Formula; Space group; Case; Theory; Remark; Result; observed
CuAu-ordered In0.5Ga0.5Sb; P-4m2; -; PBEsol; -; formation energy per atom -0.08 eV atom⁻¹; -
V2CrO3F3; P21; -; PBE+U; -; formation energy per atom -2.76 eV atom⁻¹; -
HgLaTe2; R-3m; -; PBE; -; volume per atom 35.8 Å3/atom; -
tetrataenite (NiFe); -; +1% equibiaxial strain in (001); PBEsol; without LO-TO splitting; maximum zone-center phonon frequency (no LO-TO splitting) 300 cm⁻¹; -
Sn5MgO6; P4mm; +1.5% equibiaxial strain in (001); r2SCAN+D3(BJ); -; "hole effective mass (harmonic mean over directions) 1.472 mₑ; elastic strain energy 4.252 meV atom⁻¹; mean in-plane normal stress in the tension-positive convention 2.723 GPa"; -
Cu2Hg2N; P4/mmm; -; PET-OMat-S (machine-learned potential); -; wavenumber of the lowest-lying optical phonon at the Brillouin zone centre (negative if imaginary) -58.44 cm⁻¹; -
geikielite (magnesium metatitanate); R-3; fixed MgGeO3 cell; rigid-ion Morse (force field); -; incompressibility 224 GPa; MgTiO3 (R-3): bulk modulus 161 GPa (single crystal, high-pressure single-crystal X-ray diffraction)
LaY; P-6m2; at 2 GPa; PET-MAD-S 1.6 (machine-learned potential); without LO-TO splitting; maximum zone-center phonon frequency (no LO-TO splitting) 106 cm⁻¹; -